Simulation summary

Formula & Symmetry & Case & lab value & Functional & Remark & Result \\
\hline
F6GdK3 & P2_1/c & - & - & revPBE & the highest polar mode's & Γ-point TO mode frequency 339 cm^-1 \\
cubic SiV3 & - & - & C44 = 81 GPa (A15) & PBE & - & second-order elastic constant C33 239 GPa; second-order elastic constant C44 67.9 GPa; second-order elastic constant C66 67.9 GPa \\
LiPZn & F-43m & - & - & HSE06+D3 & - & computed minimum vertical gap between the valence and conduction bands 2.87 eV \\
W & Im-3m & - & a = 3.17 Å (bcc) & r2SCAN+D4 & - & unit-cell parameter a 3.163 Å \\
MoSi2-type CuHf2 & I4/mmm & - & a = 3.17, c = 11.133 Å (MoSi2 type) & optB86b-vdW & - & unit-cell parameter a 3.154 Å; c 11.057 Å \\
La3Si2 & P4/mbm & - & - & rVV10 & - & enthalpy of formation -0.58 eV per atom \\
AlO3Sc perovskite & Pnma & - & volume = 9.30 Å³/atom (283 K, diffraction) & LAK & - & volume per atom 9.4 Å³/atom \\
orthorhombic B2Os & Pmmn & - & bulk modulus = 365 GPa & AM05 & - & bulk modulus K 335 GPa \\
alpha-BiB3O6 & C2 & - & refractive index = 1.7806 (at 589 nm, least principal value) & RPBE & it relaxed far from the starting structure; of the electrons alone, at long wavelengths & real part of the refractive index 1.80; n_max − n_min 0.182 \\
cuprostibite (Cu2Sb) & - & - & a = 4, c = 6.092 Å (tetragonal) & PBEsol & - & unit-cell parameter a 3.957 Å; c 6.060 Å \\
fluorite-type Cl2Sr & Fm-3m & geometry from r2SCAN plus rVV10 nonlocal correlation & refractive index = 1.65 (at 589 nm) & r2SCAN+rVV10 with independent particles and r2SCAN+rVV10's gap, at long wavelengths & - & real part of the refractive index 1.74; n_max − n_min 0.000 \\
CaGeO3 perovskite & Pnma & - & bulk modulus = 194 GPa (orthorhombic perovskite, single crystal, high-pressure single-crystal X-ray diffraction) & r2SCAN+rVV10 & - & bulk modulus K 204 GPa \\